{"formula": "Si3CGe2", "sg": "P3m1", "case": "neutral vacancy on the germanium sublattice (site 2 of 2), 24-atom cell", "xc": "LDA", "density of states N(E) averaged over approximately E_F ± 0.4 eV [states/eV per atom]": 0.259}
{"formula": "ScPbIO6", "sg": "P312", "xc": "mBEEF", "remark": "doubtful: it includes the strain energy of another functional's geometry", "enthalpy of formation [eV per atom]": -1.69}
{"formula": "MgLaSc2Pd4", "sg": "R-3m", "case": "tantalum replacing scandium, 1 in 8", "xc": "r2SCAN", "ΔE_sub [eV]": 1.90}
{"formula": "VPtSe3Te", "sg": "Pm", "case": "ultrathin sheet, 2 layers", "xc": "rVV10", "energy of cleavage [J m⁻²]": 0.52}
{"formula": "Sr2Hf3O8", "sg": "C2/m", "xc": "HSE06", "computed largest energy gap near the Fermi level [eV]": 5.954, "computed energy separation between the highest filled and lowest empty states [eV]": 5.954}
{"formula": "RbCo2Se2", "sg": "I4/mmm", "xc": "LDA", "density of states N(E) averaged over approximately E_F ± 0.4 eV [states/eV per atom]": 0.945, "spin polarization ratio near the Fermi energy [%]": 18.63, "maximum local spin moment [Bohr magnetons]": 0.685, "experiment": "ordered moment 0.59 μB (single crystal, for Co, SQUID-VSM magnetisation)"}
{"formula": "BaNiF4", "sg": "Cmc21", "case": "(0 1 0) face, 21.6 Å film", "xc": "PBEsol", "magnetization M [μB per atom]": 0.33}
{"formula": "LiAc2FeO6", "sg": "Fm-3m", "case": "neutral iron-on-lithium antisite defect, 40-atom cell", "xc": "r2SCAN", "remark": "not the ground state", "net magnetic moment of the simulation cell (spin only) [Bohr magnetons]": 17, "maximum local spin moment [Bohr magnetons]": 3.040}